Computed values

Compound; Symmetry; Case; Method; Remark; Volume per atom [Å^3/atom]; experiment
TiMoMgC; P6_3mc; -; PET-OMat-S (machine-learned potential); -; 14.8; -
Ag2BiSbO4; C2; -; DFT (r2SCAN); doubtful: two programs disagree under PBEsol; 17.2; -
platinous oxide; P4_2/m; -; DFT-PBEsol; -; 11.9; PtO (P42/mmc): volume 12.34 Å³/atom (diffraction)
In3AlNAs3; P3m1; -; MS-B86bl; -; 24.1; -
C40 tantalum disilicide; P6_422; +1% strain applied along the [11-20] axis; DFT-PBEsol; -; 14.5; unstrained TaSi2 (P6422): volume 14.47 Å³/atom (diffraction)
Cu2SiSe3; Cmc2_1; -; hybrid DFT (HSE06); -; 21.0; -
Ga2Al4P3Sb3; Pmm2; -; DFT-PBEsol; -; 24.4; -
Ag2FeSnS4; Fmm2; -1% biaxial strain in the (001) plane; SevenNet-0 (machine-learned potential); -; 22.9; unstrained Ag2FeSnS4 (I-42m): volume 22.57 Å³/atom (diffraction)
Pt2PbSi2; P6_3/mmc; -; DFT-PBEsol; -; 18.4; -
K2HgSnS2Te2; Fmm2; -; DFT (r2SCAN); -; 37.6; -
Nb3GaN; Cmcm; -1.6% equibiaxial strain in (001); hybrid DFT (HSE06); -; 14.0; -
Ag2PdO2; Immm; -; r²SCAN+rVV10; -; 13.4; volume 13.56 Å³/atom (diffraction)
TlCu3Se2; C2/m; +3% equibiaxial strain in (001); DFT (r2SCAN); -; 20.1; -
Co2Ag2CuRu; C2/m; -; DFT-PBEsol; -; 13.5; -
TaNbCo3Cu; R3m; -; DFT (LDA); -; 12.1; -
ScGaV2O8; P-1; -; DFT (r2SCAN); -; 10.2; -
Au2CuSn; Fm-3m; -; DFT-PBEsol; -; 17.4; -
1T-TiTe2; P-3m1; -3% biaxial strain in the (11-20) plane; optB88-vdW; -; 27.2; unstrained TiTe2 (P-3m1): volume 26.76 Å³/atom (diffraction)
MnP-type palladium monogermanide; Pnma; -; BEEF-vdW; -; 16.9; volume 15.75 Å³/atom (diffraction)
Ca2MgSbBi; Cmc2_1; -; GAM; -; 30.9; -
SeTe; C2/m; +1% equibiaxial strain in (001); optPBE-vdW; -; 32.2; -
AuPbAs; P2_13; -; DFT (r2SCAN); -; 23.8; -
Ti2CuAl2; R3m; -2% strain applied along the [0001] axis; EAM (force field); -; 16.2; -
MgBe2Zn2S5; R3m; -1% equibiaxial strain in (10-10); DFT-PBEsol; -; 17.6; -
Pt3Al; Pm-3m; +0.8% biaxial strain in the (110) plane; DFT (LDA); -; 14.4; -
pyrite-type SiN2; -; -; mBEEF; -; 7.2; -
HfTi4MoSi4; P4/m; +2.4% strain applied along the [110] axis; MACE-MPA-0 (machine-learned potential); -; 15.5; -
TiSnPtSe6; P312; 2 GPa; rev-vdW-DF2; -; 22.4; -
Ca6In2O; Fm-3m; +2% equibiaxial strain in (110); HSE03; -; 28.7; -
Sc4ZrAg5; P4/mmm; -; vdW-DF3-opt1; -; 19.4; -
BaBe2ZnB2O6F2; P-3; 2 GPa; SevenNet-l3i5 (machine-learned potential); -; 10.3; -
C4H20Cl6Ir2O6; P-1; 2 GPa; r²SCAN+D3(BJ); -; 10.0; -